Calculated properties

Crystal, Space group, System, experiment, Theory, Calculated band gap [eV]
cubic CaHgBi, F-43m, -, -, r2SCAN meta-GGA, 0.00
SnGe3S4, C2/m, -2% biaxial strain in the (001) plane, "Ge0.75Sn0.25S (Pnma): band gap = 1.4 eV (nanostructure, diffuse reflectance)", PBE0, 0.00